DFT results

SnSi3 in Fmm2, -0.75% biaxial strain in the (010) plane by DFT-PBE => volume 25.1 Å³/atom
ordered Al$_{0.5}$InGa$_{0.5}$O$_3$ in R3, rhombohedral by DFT-PBE => volume 11.2 Å³/atom
elemental silicon in C2/m, monoclinic, +3.6% uniaxial strain along [100] by PET-MAD-S 1.6 (machine-learned potential) => volume 21.5 Å³/atom; vs expt.: unstrained Si (Fd-3m): volume = 20.02 Å³/atom (298 K, diffraction)
Mg4HfSiO8 in F-43m by MACE-MPA-0+D3(BJ) (machine-learned potential) => volume 10.6 Å³/atom
aluminium diboride in P6/mmm, hexagonal, -4.5% biaxial strain in the (0001) plane by DFT (r2SCAN) => volume 7.8 Å³/atom
Ga$_5$Al$_2$P$_2$As$_5$ in R3m, rhombohedral by DFT (LDA) => volume 21.5 Å³/atom
InGa$_2$Al$_3$Sb$_6$ in Cm, monoclinic by PET-MAD-S 1.6 (machine-learned potential) => volume 30.2 Å³/atom
Ge$_2$SbAsTe$_5$ in P3m1, trigonal by rev-vdW-DF2 => volume 28.8 Å³/atom
CdZn$_2$S$_3$ in P3m1, trigonal, +2.4% biaxial strain in the (0001) plane by DFT (LDA) => volume 20.8 Å³/atom
Mo4S7Se in Cm, +1% uniaxial strain along [010] by r2SCAN+D3(BJ) => volume 18.3 Å³/atom
ordered Mg$_{0.5}$Hg$_{0.25}$Zn$_{0.25}$S in P4mm, tetragonal by PET-OMAD-S (machine-learned potential) (remark: doubtful: it relaxed to a cell whose proportions differ from the given one's by over 8%) => volume 18.5 Å³/atom
NiAs-type aluminum monophosphide in P6$_3$/mmc, hexagonal by DFT-PBE => volume 16.2 Å³/atom